First-principles data

HSEsol gives RbLi3TiS4 in P-43m, cubic a net magnetic moment μ of 0.00 μ_B/atom.

r²SCAN+U predicts that MnAuF3 in P2_1/c, monoclinic (remark: the magnetic order is undecided) has a net magnetic moment μ of 0.83 μ_B/atom.

r²SCAN+rVV10 predicts that CdOI2 in C2/c, monoclinic has a calculated minimum direct energy gap of 2.19 eV.

DFT-r2SCAN predicts that Sn2Si in P2_1/m, monoclinic has an atomic volume of 30.4 Å³ per atom.

DFT-r2SCAN gives TaFe3 in P4/mmm a theoretical density of 11.29 g/cc, an energy above the convex hull of competing phases of 67 meV/atom, a cohesive energy of 5.48 eV atom⁻¹ and a density of states at the Fermi level of 0.47 per eV per atom.

r²SCAN+U predicts that rutile VO2 has a K_0 of 230 GPa. As measured, VO2 (monoclinic M1, P21/c) has a bulk modulus of 194 GPa (single crystal, 300 K, single-crystal XRD equation of state).

DFT-r2SCAN predicts that GdRuO4 in Pca2_1, orthorhombic has a shear modulus μ of 71 GPa and a Young's modulus of elasticity of 187 GPa.

DFT-r2SCAN gives the (041) surface of Mn2Fe3 in Cmme a vacuum work function of 3.89 eV.